[DFT (r2SCAN)] MgPdTe [#216]: volume per atom = 21.4 Å3/atom
[DFT (r2SCAN)] CaPbTi2O6 [#38]: volume per atom = 12.7 Å3/atom
[vdW-DF3-opt1] 1T-hafnium diselenide: volume per atom = 24.6 Å3/atom
[DFT (PBEsol)] W2RhCuAl8 [P312]: volume per atom = 14.6 Å3/atom
[PET-OMat-S (machine-learned potential)] scheelite-type barium tungstate [#88]: volume per atom = 17.7 Å3/atom
[HSE12] PbWO3 [#221]: volume per atom = 12.6 Å3/atom
[DFT (r2SCAN)] BeZnTe2 [#160], +4.5% (0001) biaxial strain: volume per atom = 27.4 Å3/atom
[DFT (r2SCAN)] ordered In0.8Ga0.2P0.6As0.4 [#160]: volume per atom = 25.7 Å3/atom
[vdW-DF3-opt1] LaZrPb [#129]: volume per atom = 28.8 Å3/atom
[DFT (PBEsol)] orthorhombic AgCNS [#58], -1% (001) biaxial strain: volume per atom = 19.6 Å3/atom [experiment: unstrained AgCNS (Pnnm): volume = 20.16 Å³/atom (diffraction)]
[DFT (PBEsol)] MgCu6In [#187]: volume per atom = 13.2 Å3/atom
[PET-OMat-S (machine-learned potential)] AgZn2 [P-3m1]: volume per atom = 16.1 Å3/atom
[DFT (LDA)] 1T-niobium diselenide, ε_[1-100] = +0.75%, uniaxial: volume per atom = 20.3 Å3/atom [experiment: unstrained NbSe2 (P-6m2): volume = 21.56 Å³/atom (diffraction)]
[DFT (PBEsol)] Mg4ZnCdS6 [C2/m]: volume per atom = 17.6 Å3/atom
[MEAM (force field)] hcp rhodium metal [#194]: volume per atom = 13.7 Å3/atom [experiment: Rh (Fm-3m): volume = 13.75 Å³/atom (diffraction)]
[DFT (r2SCAN)] ordered Sr0.5Ca0.5Sc2O4 [#216], +0.75% (110) biaxial strain: volume per atom = 13.9 Å3/atom
[DFT (PBEsol)] dimolybdenum carbide (Mo2C) [#162]: volume per atom = 12.2 Å3/atom
[TM] L11 PtCu [R-3m], at 6 GPa: volume per atom = 13.1 Å3/atom
[DFT (PBEsol)] TiMnRhGe [F-43m]: volume per atom = 12.9 Å3/atom
[PET-OMAD-S+D3(BJ) (machine-learned potential)] ordered Ga0.8Al0.2As0.6Sb0.4 [#160], -1.2% (10-10) biaxial strain: volume per atom = 23.8 Å3/atom
[PET-OMat-S (machine-learned potential)] Cu2HgGeS2Te2 [#42], -0.8% (010) biaxial strain: volume per atom = 24.6 Å3/atom
[DFT (r2SCAN)] LaCu4Zn2 [#139]: volume per atom = 15.3 Å3/atom
[r²SCAN+D4+SOC] MgSiPAs [#24]: volume per atom = 21.8 Å3/atom
[BEEF-vdW] ordered Ba0.25Sr0.75HgIn [#6]: volume per atom = 31.9 Å3/atom